DFT results

Formula; Space group; System; measured; Theory; Remark; Result
As2B2In3Sb3; R3m; -; -; DFT-PBEsol; -; formation enthalpy 0.48 eV atom⁻¹
Cd3Mg2STe4; Cm; -; -; OFR2; -; CBM effective mass 0.15 m_0
AgBiCu; I4/mmm; -2.4% [100] uniaxial strain; -; DFT (LDA); -; "N(E) within ~0.2 eV of EF 0.402 states/eV per atom; energy relative to the unstrained structure 2.207 meV/atom; uniaxial normal stress (compression negative) -1.681 GPa"
AlLaO6ScY; R3; -1% [11-20] uniaxial strain; -; DFT-PBEsol; doubtful; CBM effective mass 1.01 m_0
IrSeBr; Pmmn; at 1 GPa; -; r2SCAN+D3(BJ); -; computed E_gap 0.00 eV
Mo5Ta2Ti; I4/mmm; -; -; EAM (force field); without LO-TO splitting; maximum zone-center phonon frequency (no LO-TO splitting) 297 cm⁻¹
CoGaZr4; P4/mcc; -; -; vdW-DF; -; N(E) within ~0.4 eV of EF 1.276 states/eV per atom
WTiSi2; Pmn21; -1.2% biaxial strain in the (010) plane; -; DFT-PBEsol; -; "N(E) within ~0.2 eV of EF 0.536 states/eV per atom; energy relative to the unstrained structure 4.576 meV/atom; average in-plane stress (tensile positive) -4.037 GPa"
dicalcium nitride (Ca2N); R-3m; -; volume 24.02 Å³/atom (298 K, diffraction); r2SCAN+D3(BJ); -; average volume per atom 23.4 Å³ per atom
C2GaNb3; P63/mmc; -; -; DFT (r2SCAN); -; formation enthalpy -0.68 eV atom⁻¹
FeO2Zn; Pmmm; -; -; DFT (r2SCAN); doubtful: it includes the strain energy of another functional's geometry; formation enthalpy -1.36 eV atom⁻¹
Fe3Mn2Pd3; Pmmm; +0.8% isotropic strain within the (001) plane; -; DFT (r2SCAN); not the ground state; average volume per atom 14.2 Å³ per atom
Al9NiRu2Ta4; P4mm; -; -; r2SCAN+SOC; -; N(E) within ~0.4 eV of EF 0.621 states/eV per atom
Ge2HfTi3; P-3m1; -; -; MS-B86bl; -; formation enthalpy -0.55 eV atom⁻¹
C8H7BrO2; P-1; +2% isotropic strain within the (001) plane; -; rVV10; -; computed lowest direct band-gap energy E_dir 2.341 eV
Mo5Nb2; R-3m; -; -; DFT (r2SCAN); -; N(E) within ~0.2 eV of EF 0.473 states/eV per atom
Al3Ru5; Cmmm; -; -; DFT-PBEsol; not the ground state; magnetic moment per atom 0.22 Bohr magnetons per atom
Cu4Ge2HgS2Se6Zn; Cm; -1.5% isotropic strain within the (001) plane; -; hybrid DFT (HSE06); -; computed lowest direct band-gap energy E_dir 0.873 eV
GeO3Sn; P21/c; -; -; rev-vdW-DF2; -; CBM effective mass 0.59 m_0
In2NP; R3m; -; -; DFT (r2SCAN); -; "density ρ 5.588 g/cm³; mean nearest-neighbour (NN) spacing 2.275 angstrom; unit-cell edge length a 3.842 angstrom; unit cell dimension c 19.16 angstrom; ⟨dNN⟩ (P site, 4-fold coordination) 2.483 angstrom"
BaLiSSe2Y; Cmcm; -; -; SevenNet-l3i5+D3(BJ) (machine-learned potential); -; K0 48 GPa
B4C4La; P-6m2; -; -; DFT (r2SCAN); -; "unit-cell edge length a 5.396 angstrom; unit cell dimension c 4.642 angstrom; density ρ 3.266 g/cm³; mean nearest-neighbour (NN) spacing 1.687 angstrom; shortest bond length from C to its first coordination sphere 1.533 angstrom; distance from carbon to the furthest atom in its first coordination sphere 1.567 angstrom"
Na2AgAuS2; P-6m2; -; -; DFT (LDA); -; average volume per atom 19.3 Å³ per atom
Rh3Ru5; Im-3m; using the Ru5Co3 cell parameters; -; DFT (r2SCAN); -; computed E_gap 0.00 eV